Q: What does DSH give for SrGa2O4 (P21) (on the lattice of SrAl2O4)?
A: The computed direct gap Eg,dir is 6.832 eV.

Task: estimate the DFT-r2SCAN result for monoclinic CuAgB2S2Se2 (C2, no. 5).
Answer: computed direct gap Eg,dir 2.109 eV

Task: estimate the DFT-HSE06 result for trigonal InGa2Al3P6 (P3m1, no. 156).
Answer: computed direct gap Eg,dir 2.009 eV and hole conductivity effective mass (directional harmonic mean) 0.387 m0

Task: estimate the MGGAC result for Pb2SeTe (I-42d).
Answer: computed direct gap Eg,dir 0.954 eV
Measurements on PbSe0.5Te0.5 (alloy, Fm-3m) find a band gap of 0.3 eV (300 K, optical gap).

Task: estimate the DFT-HSE06 result for Na3Sr3AsSb2 (P-62m) (at 6 GPa).
Answer: computed direct gap Eg,dir 1.661 eV

Q: What does DFT-HSE06 give for tetragonal BaScF5 (P4/mmm, no. 123) (in the BaYF5 lattice)?
A: The computed direct gap Eg,dir is 6.778 eV.

Task: estimate the r²SCAN50+SOC result for rhombohedral LaAlO3 (R-3c) (+2.4% uniaxial strain along [1-100]).
Answer: computed direct gap Eg,dir 8.196 eV
In the lab, unstrained LaAlO3 (R-3c) shows a band gap of 5.6 eV (single crystal, optical measurement).

Task: estimate the DFT-HSE06 result for tetragonal CuGaI4 (I-4, no. 82).
Answer: computed direct gap Eg,dir 3.189 eV

Task: estimate the DFT-HSE06 result for trigonal HfZrPtSe6 (P3m1, no. 156) (-1% equibiaxial strain in (0001)).
Answer: computed direct gap Eg,dir 1.513 eV

Q: What does DFT-PBEsol give for trigonal Be3Cd3S5Se (P3m1, no. 156)?
A: The computed direct gap Eg,dir is 1.311 eV.

Task: estimate the rMGGAC result for tetragonal ordered MgSe0.25Te0.75 (I-42m, no. 121).
Answer: computed direct gap Eg,dir 3.518 eV

Task: estimate the DFT-HSE06 result for orthorhombic Cu2SnTe3 (Imm2, no. 44) (at 3 GPa) (remark: doubtful).
Answer: computed direct gap Eg,dir 0.412 eV

Q: What does DFT-HSE06 give for trigonal Mg2Hg3Zn3Se8 (P3m1, no. 156)?
A: The computed direct gap Eg,dir is 0.879 eV and the hole conductivity effective mass (directional harmonic mean) is 0.313 m0.

Q: What does DFT-HSE06 give for MgSe2 (R-3m)?
A: The computed direct gap Eg,dir is 0.962 eV.

Q: What does DFT-HSE06 give for monoclinic Cs2Cd2SnTe4 (C2/m, no. 12) (-3% uniaxial deformation along [100])?
A: The computed direct gap Eg,dir is 2.118 eV.

Task: estimate the GLLB-SC result for Hf2N2Se (Immm).
Answer: computed direct gap Eg,dir 3.460 eV

Q: What does DFT-PBEsol give for LiLa2NbO6 (R3)?
A: The computed direct gap Eg,dir is 3.613 eV.

Task: estimate the DD-r²SCANH result for 27R-SiC (R3m) (+2% uniaxial strain along [0001]).
Answer: computed direct gap Eg,dir 4.540 eV
As measured, unstrained SiC (3C, F-43m) has a smallest direct gap of 6.0 eV (298 K).

Q: What does DFT-PBEsol give for rhombohedral Cu2SnCl6 (R3, no. 146)?
A: The computed direct gap Eg,dir is 0.769 eV.

Q: What does AM05 give for trigonal Mg2Zn2S3Se (P3m1, no. 156)?
A: The computed direct gap Eg,dir is 1.861 eV.

Task: estimate the evGW@r²SCAN result for tetragonal KAlSe2 (I4/mcm, no. 140).
Answer: computed direct gap Eg,dir 5.061 eV

Task: estimate the DFT-HSE06 result for orthorhombic Mg3Hf2TiIr3Ga3 (Imm2, no. 44) (+2.4% equibiaxial strain in (001)).
Answer: computed direct gap Eg,dir 1.657 eV

Q: What does TASK give for rhombohedral Ge4SSeTe2 (R3m, no. 160) (at 3 GPa)?
A: The computed direct gap Eg,dir is 0.614 eV.

Task: estimate the DFT-PBEsol result for cubic Ag3SO4F (P-43m, no. 215) (at 4 GPa).
Answer: computed direct gap Eg,dir 1.692 eV

Q: What does DD-r²SCANH give for orthorhombic SrMg3O4 (Cmmm, no. 65)?
A: The computed direct gap Eg,dir is 6.292 eV.

Q: What does DFT-HSE06 give for orthorhombic In3Ga2AlP6 (C222, no. 21) (in the In3Ga2AlAs6 lattice)?
A: The computed direct gap Eg,dir is 1.291 eV.

Q: What does DFT-HSE06 give for Li4CuNI2 (Immm)?
A: The computed direct gap Eg,dir is 2.498 eV.

Task: estimate the DFT-HSE06 result for tetragonal Ti4Pt4In2BiSb (I-4, no. 82) (+4.5% strain along the [110] axis, no transverse cell relaxation).
Answer: computed direct gap Eg,dir 1.036 eV

Task: estimate the DFT-HSE06 result for tetragonal Li2GaBTe4 (I-4, no. 82).
Answer: computed direct gap Eg,dir 2.596 eV

Q: What does sX-LDA give for tetragonal LiBr (P4_2/mnm, no. 136)?
A: The computed direct gap Eg,dir is 5.561 eV.
Measurements on LiBr (NaCl structure, Fm-3m) find a band gap of 7.6 eV.

Q: What does DFT-r2SCAN give for Zn6SeTe5 (P3m1)?
A: The computed direct gap Eg,dir is 1.184 eV.

Task: estimate the TASK result for tetragonal ordered Ge0.375Si0.625 (P-4m2, no. 115) (+1.2% equibiaxial strain in (110)).
Answer: computed direct gap Eg,dir 1.105 eV